## ZrN (#194), under uniaxial strain of +1% in the [0001] direction
r²SCAN results
volume per atom: 12 Å3/atom
experiment: unstrained ZrN (Fm-3m): volume = 11.99 Å³/atom (diffraction)

## Pd3RuGe2Si2 (#6)
GGA-PBE results
volume per atom: 15 Å3/atom

## ordered In0.6Ga0.4Sb0.6As0.4 (#44)
LDA results
volume per atom: 29 Å3/atom

## rock-salt BaTe, under uniaxial strain of -1.5% in the [111] direction
PBE+D3(BJ) results
volume per atom: 42 Å3/atom
experiment: unstrained BaTe (Fm-3m): volume = 42.62 Å³/atom (diffraction)

## ordered Sc0.5Ga0.5N (#166), -0.5% biaxial strain parallel to (10-10)
r²SCAN results
volume per atom: 10 Å3/atom

## CoAg (#129)
EAM (force field) results
volume per atom: 14 Å3/atom

## ScBN2 (#123)
rSCAN results
volume per atom: 9 Å3/atom

## Tb3CoPd2Al3 (#44)
GGA-PBE results
volume per atom: 20 Å3/atom

## cristobalite-type GeO2 (#92)
GGA-PBE results
volume per atom: 16 Å3/atom
experiment: GeO2 (P42/mnm): volume = 9.26 Å³/atom (diffraction)

## WC-type NbN (P-6m2), -2.4% biaxial strain in the (0001) plane
GGA-PBE results
volume per atom: 11 Å3/atom
experiment: unstrained NbN (P-6m2): volume = 10.44 Å³/atom (diffraction)

## famatinite-type Cu3AsSe4
PET-MAD-S 1.6 (machine-learned potential) results
volume per atom: 21 Å3/atom

## alpha-PbO2
PET-OMAD-S+D3(BJ) (machine-learned potential) results
volume per atom: 13 Å3/atom
experiment: volume = 13.49 Å³/atom (diffraction)